According to PET-OMat-S (machine-learned potential), ordered Mg₂Zr₀.₅Ti₀.₅FeRh₄ in I4/mmm (remark: without LO-TO splitting) has a highest Γ-point phonon frequency of 349 cm-1. At the SevenNet-l3i5 (machine-learned potential) level, CdMnSSe in Pmm2 (remark: without LO-TO splitting) shows a highest Γ-point phonon frequency of 250 cm-1. At the HSE06+D3(BJ) level, C₂N₂O₆S₂ in C2/c (at 6 GPa) (remark: without LO-TO splitting) shows a highest Γ-point phonon frequency of 1809 cm-1. According to MACE-MPA-0 (machine-learned potential), BeCdP₄PbSn in I-4 (remark: without LO-TO splitting) has a highest Γ-point phonon frequency of 525 cm-1. According to PBEsol, CrTa₄ZrB₆ (chromium tantalum zirconium boride) in P2/m (remark: without LO-TO splitting) has a highest Γ-point phonon frequency of 708 cm-1. According to SevenNet-l3i5 (machine-learned potential), C₂N₃Si₂V₃ in R3m (remark: without LO-TO splitting) has a highest Γ-point phonon frequency of 788 cm-1. At the MACE-MPA-0 (machine-learned potential) level, TiCo₂NiSi₅ (titanium cobalt nickel silicide) in P3m1 (remark: without LO-TO splitting) shows a highest Γ-point phonon frequency of 351 cm-1. According to PET-OMAD-S (machine-learned potential), CLa₃P in Cmcm (remark: without LO-TO splitting) has a highest Γ-point phonon frequency of 358 cm-1. According to PET-OMat-S (machine-learned potential), the Nb-Fe compound Nb₂Fe₃ in I4/mmm (remark: without LO-TO splitting) has a highest Γ-point phonon frequency of 233 cm-1. According to PBEsol, C₄CrSiTi₂ in P3m1 (remark: without LO-TO splitting) has a highest Γ-point phonon frequency of 747 cm-1. According to PBEsol, MgErCu2 in Fm-3m (remark: not the ground state; without LO-TO splitting) has a highest Γ-point phonon frequency of 227 cm-1. According to MACE-MPA-0+D3(BJ) (machine-learned potential), Y₃NbO₇ (yttrium niobium oxide) in Pnma (remark: without LO-TO splitting) has a highest Γ-point phonon frequency of 858 cm-1. According to r2SCAN, FeCuSi (iron copper silicide) in P6₃/mmc (remark: not the ground state; doubtful; without LO-TO splitting) has a highest Γ-point phonon frequency of 349 cm-1. According to LDA, S in I4/mmm (at 3 GPa) (remark: without LO-TO splitting) has a highest Γ-point phonon frequency of 724 cm-1. Experiment gives S (Fddd) at ambient pressure a highest zone-centre phonon of 477 cm⁻¹ (the highest of the modes with A_g symmetry, below 20 K, by vibrational spectroscopy). According to PET-OMAD-S (machine-learned potential), Sr₂SnSb₂ (strontium tin antimonide) in Immm (remark: without LO-TO splitting) has a highest Γ-point phonon frequency of 151 cm-1. According to PET-OMAD-S+D3(BJ) (machine-learned potential), MgHg3Se3Te in P3m1 (remark: without LO-TO splitting) has a highest Γ-point phonon frequency of 279 cm-1.